DFT results

tetragonal Be2CuAlTe4 (space group I-42m), at 3 GPa by r2SCAN → average volume per atom 24 A^3/atom
rhombohedral TiSiC2 (space group R3m), +2% biaxial strain in the (0001) plane by HISS → average volume per atom 12 A^3/atom
rhombohedral Co3Si2 (space group R-3m) by PBEsol → average volume per atom 12 A^3/atom
NaC2S2 (space group C2/m) by PBEsol → average volume per atom 22 A^3/atom
trigonal Li2TeBr6 (space group P-31m) by LDA → average volume per atom 25 A^3/atom
rhombohedral CaCN2 (space group R-3m) by MS2 → average volume per atom 15 A^3/atom; vs measured: volume 14.54 Å³/atom (diffraction)
orthorhombic TaV2W3 (space group Amm2) by r²SCAN+SOC → average volume per atom 15 A^3/atom
rhombohedral SrCaAsBr (space group R3m) by r2SCAN → average volume per atom 31 A^3/atom
RbLaSnBr6 (space group P312) by r²SCAN+SOC → average volume per atom 42 A^3/atom
hexagonal W2AlC (space group P63/mmc), -1.5% biaxial strain in the (10-10) plane by HSE12s → average volume per atom 13 A^3/atom
tetragonal TiPd2 (space group I4/mmm), -2% uniaxial strain along [001] by HSE06 → average volume per atom 15 A^3/atom
tetragonal Ta2W (space group I4/mmm) by PBEsol → average volume per atom 17 A^3/atom
Ti2Al3 (space group P4/m) by MS-B86bl → average volume per atom 16 A^3/atom
Sn3Ge4C (space group P3m1) by HSE06 → average volume per atom 24 A^3/atom
tetragonal ordered Mg0.2Cd0.8Te (space group I-4m2) by optB86b-vdW → average volume per atom 35 A^3/atom
orthorhombic Sr2Ru4Ge2AsP (space group Amm2), +2% biaxial strain in the (100) plane by PBEsol → average volume per atom 19 A^3/atom